Crystal, Symmetry, Method, Remark, Mean atomic volume [Å³/atom], measured
AuPt3, "Pm-3m, cubic", EAM (force field), -, 16.1, -
Mn3Si, "Fm-3m, cubic", PBEsol, doubtful, 10.8, volume 11.67 Å³/atom (diffraction)
rhombohedral Sb2Se3, "R-3m, rhombohedral", r2SCAN+D3(BJ), -, 27.0, Sb2Se3 (Pnma): volume 26.92 Å³/atom (diffraction)
FeB-type HfSi, -, MACE-MPA-0 (machine-learned potential), -, 17.0, volume 16.97 Å³/atom (diffraction)
Sn2CuAu, "P-3m1, trigonal", PET-MAD-S 1.6 (machine-learned potential), -, 20.7, -
HfBa4O6, "R-3c, rhombohedral", SevenNet-0 (machine-learned potential), -, 19.0, -
C, "R-3m, rhombohedral", LDA, -, 9.0, "C (Fd-3m): volume 5.67 Å³/atom (323 K, diffraction)"
W2NbTaCN3, "P4mm, tetragonal", LDA, -, 10.2, -
AlInGa6P2As6, Cm, GFN1-xTB (tight binding), -, 23.4, -
NbW2, Fmmm, PBE, -, 16.7, -
Cd4SO3, "Pm-3m, cubic", MACE-MPA-0 (machine-learned potential), -, 15.3, -
Ga2InAl3As6, "P1, triclinic", PET-OMat-S (machine-learned potential), -, 24.5, -
LiWO3, R-3c, PBEsol, -, 10.4, -
ordered Ge0.5Si0.5O2, "Cmmm, orthorhombic", SevenNet-0 (machine-learned potential), -, 8.9, -
AlGa3In2Y2N8, "Pm, monoclinic", PBE, -, 14.3, -
PdTiSi2, "Pmn21, orthorhombic", PET-MAD-S 1.6 (machine-learned potential), -, 14.3, -
Sr6Li2SbAsO12, "R-3, rhombohedral", MACE-MPA-0 (machine-learned potential), -, 14.1, -
ZrGe, "P63/mmc, hexagonal", PBEsol, -, 20.8, -
chalcopyrite GaP0.5As0.5, -, PBEsol, -, 21.3, -
alpha-WO3, "P4/nmm, tetragonal", SevenNet-0 (machine-learned potential), -, 14.4, volume 13.83 Å³/atom (diffraction)
ZnSnSi2O6, "C2/c, monoclinic", PET-OMAD-S (machine-learned potential), -, 13.4, -
Fe3Mn, "C2/m, monoclinic", MEAM (force field), -, 11.9, -
CrNa2O4, "Cmcm, orthorhombic", PBEsol, -, 13.7, volume 13.84 Å³/atom (diffraction)
FeCoPtNi, Pmm2, PET-OMat-S (machine-learned potential), -, 12.4, -
Se, P3121, r2SCAN+D3(BJ)-ATM, doubtful: it relaxed to a cell whose proportions differ from the given one's by over 8%, 27.5, volume 27.10 Å³/atom (diffraction)
AlGaZnO4, "Imma, orthorhombic", PBEsol, -, 9.9, -
rock-salt HfN, -, optB88-vdW, -, 11.7, volume 11.53 Å³/atom (diffraction)
2H-PbI2, -, LDA, -, 39.4, volume 41.79 Å³/atom (diffraction)
MgSnCdZnO4, Pmmm, PBE+U, -, 12.8, -
IrMnSi, "Pnma, orthorhombic", PET-OMat-S (machine-learned potential), -, 14.0, -
Zr3InN4, Pm-3m, PBE, -, 12.5, -
PdSe2, Pa-3, PBE, -, 20.5, PdSe2 (Pbca): volume 21.20 Å³/atom (diffraction)